DFT results

1. Fe<sub>2</sub>CrCSn in #123, +3% uniaxial strain along [001], other dimensions held: r2SCAN+rVV10 total magnetic moment per atom 1.40 μB/atom
2. NbZrTa<sub>2</sub>N<sub>4</sub> in #25, on the lattice of HfZrTa2N4: vdW-DF3-opt2 near-Fermi-level density of states (DOS, window half-width ≈ 0.2 eV) 0.340 states/eV per atom
3. ordered HgBr<sub>1.5</sub>I<sub>0.5</sub> in #8, at 0.5 GPa: DD-r2SCANH theoretical band-gap energy 3.72 eV
4. BaGa<sub>2</sub>Al<sub>4</sub> in #65: HSE06 theoretical band-gap energy 0.00 eV
5. RbFeS<sub>2</sub> in #15, on the lattice of RbFeSe2: GAM maximum spin magnetic moment on a single atom 3.403 Bohr magnetons
6. Cs<sub>2</sub>Na<sub>3</sub>LiAs<sub>2</sub> in #6: CAM-B3LYP bulk modulus K 16 GPa
7. B<sub>2</sub>AsN in #115, +1.5% biaxial strain in the (001) plane: SG4 frequency of the lowest Γ-point optical mode (negative values denote imaginary frequencies) 296.4 cm^-1
8. Au<sub>3</sub>Ag<sub>2</sub> in #12, -1.2% biaxial strain in the (001) plane: HSE06 cell volume per atom 17.4 Å^3/atom
9. Cu3Au-type Ni<sub>3</sub>Mn, on the lattice of Ni3Pd: HSE06 total magnetic moment per atom 1.50 μB/atom; vs measured: unstrained Ni3Mn (Cu3Au(L1_2) type, ordered, Pm-3m): saturation moment per atom 1.1 μB (extrapolated to 0 K, highest reported value)
10. Fe<sub>4</sub>AlGa<sub>3</sub>Ge<sub>4</sub> in #107: r2SCAN formation energy from the elements 0.02 eV per atom
11. Mg<sub>3</sub>Zn<sub>3</sub>S<sub>2</sub>Se<sub>2</sub>Te<sub>2</sub> in #5: MACE-MPA-0 (machine-learned potential) bulk modulus K 47 GPa
12. WNbCSn in #187: MS-B86bl near-Fermi-level density of states (DOS, window half-width ≈ 0.2 eV) 0.633 states/eV per atom
13. PdCu<sub>4</sub> in #87, +1.5% uniaxial strain along [001]: HSE12s cell volume per atom 12.8 Å^3/atom; vs measured: unstrained PdCu4 (P42/m): volume 12.44 Å³/atom (diffraction)
14. marcasite FeS<sub>2</sub> in #58, at 8 GPa: PBEsol isotropic shear modulus μ (Hill approximation) 151.7 GPa, VRH-averaged elastic modulus E 366.9 GPa, Poisson's ratio from the Hill-averaged bulk and shear moduli 0.210, longitudinal sound velocity v<sub>l</sub> (polycrystalline) 8.809 km s⁻¹, transverse elastic wave velocity in the polycrystal 5.339 km s⁻¹; vs measured: FeS2 (pyrite, Pa-3) at ambient pressure: shear modulus 132.5 GPa, Young's modulus 286.8 GPa (298 K, average value), Poisson's ratio 0.137, longitudinal speed of sound 8.4 km/s, transverse speed of sound 5030 m/s
15. HfTi<sub>3</sub>Si<sub>2</sub>C<sub>6</sub> in #156, -1.5% biaxial strain in the (0001) plane: DD-PBE0 theoretical band-gap energy 0.95 eV
16. Mg6ZnSn in Amm2: r2SCAN theoretical band-gap energy 0.00 eV